Q: What does HISS give for Ga$_2$CuMg$_6$ (P-62m, hexagonal)?
A: The K$_0$ is 51 GPa.

Task: estimate the r2SCAN result for Au$_3$V (P6$_3$/mmc, hexagonal) (remark: not the ground state).
Answer: K$_0$ 140 GPa

Q: What does PET-OMat-S (machine-learned potential) give for Bi$_2$AcLi$_2$Na (P-3m1, trigonal) (constrained to the NaLi$_2$AcSb$_2$ lattice)?
A: The K$_0$ is 41 GPa.

Task: estimate the rev-vdW-DF2 result for BiI$_2$ (C2/m, monoclinic).
Answer: K$_0$ 13 GPa

Task: estimate the SevenNet-0 (machine-learned potential) result for AgScSe$_2$ (P-42$_1$m, tetragonal).
Answer: K$_0$ 55 GPa

Task: estimate the HSE06 result for GaCuHf (P-62m, hexagonal).
Answer: K$_0$ 136 GPa

Q: What does SevenNet-0 (machine-learned potential) give for PtCeSi (P6$_3$/mmc, hexagonal) (constrained to the CeNiSi lattice)?
A: The K$_0$ is 172 GPa.

Task: estimate the r2SCAN result for AlB2-type tantalum diboride.
Answer: K$_0$ 316 GPa
Experimentally, it has a bulk modulus of 336.3 GPa (AlB2-type hexagonal, powder, equation of state from high-pressure X-ray diffraction).

Task: estimate the PET-OMAD-S (machine-learned potential) result for Bi$_4$In$_2$Ba$_3$ (C2/m, monoclinic).
Answer: K$_0$ 24 GPa

Q: What does PBEsol give for Rh5Cu3 (Cmmm)?
A: The K$_0$ is 238 GPa.

Q: What does PET-OMAD-S (machine-learned potential) give for RbLa2TlSe4 (P-6m2)?
A: The K$_0$ is 33 GPa.

Q: What does PBEsol give for In$_2$Ru$_3$B$_2$ (Cmmm, orthorhombic)?
A: The K$_0$ is 202 GPa.

Q: What does PBEsol give for Mg4Sb2N (I4/mmm) (on the lattice of Mg4Bi2N)?
A: The K$_0$ is 53 GPa.

Task: estimate the GFN1-xTB (tight binding) result for Ag7Cu (C2/m).
Answer: K$_0$ 109 GPa

Q: What does r2SCAN give for IrBiTe (Pmn21)?
A: The K$_0$ is 113 GPa.

Q: What does PET-MAD-S 1.6 (machine-learned potential) give for Zn$_2$Cd$_2$S$_3$Se (P3m1, trigonal)?
A: The K$_0$ is 62 GPa.

Q: What does PET-OMat-S (machine-learned potential) give for PtRu$_4$ (Immm, orthorhombic)?
A: The K$_0$ is 279 GPa.

Task: estimate the HSE06 result for ZnMgBa$_2$N (P4/mmm, tetragonal).
Answer: K$_0$ 37 GPa

Task: estimate the PET-OMAD-S (machine-learned potential) result for Zn$_3$STe$_2$ (P3m1, trigonal).
Answer: K$_0$ 54 GPa

Task: estimate the PBEsol result for AlCr$_2$LuO$_6$ (R3, rhombohedral) (constrained to the ScCr$_2$AlO$_6$ lattice).
Answer: K$_0$ 248 GPa

Task: estimate the PET-OMat-S (machine-learned potential) result for Ag$_2$Pd$_5$Sb (I4/mmm, tetragonal).
Answer: K$_0$ 130 GPa

Task: estimate the r2SCAN result for SrAgPb (P-62m).
Answer: K$_0$ 42 GPa

Task: estimate the PET-MAD-S 1.6 (machine-learned potential) result for LiGaCl4 (I-4).
Answer: K$_0$ 7 GPa

Task: estimate the SevenNet-l3i5 (machine-learned potential) result for Ti3Fe4Sn (P4/mmm).
Answer: K$_0$ 205 GPa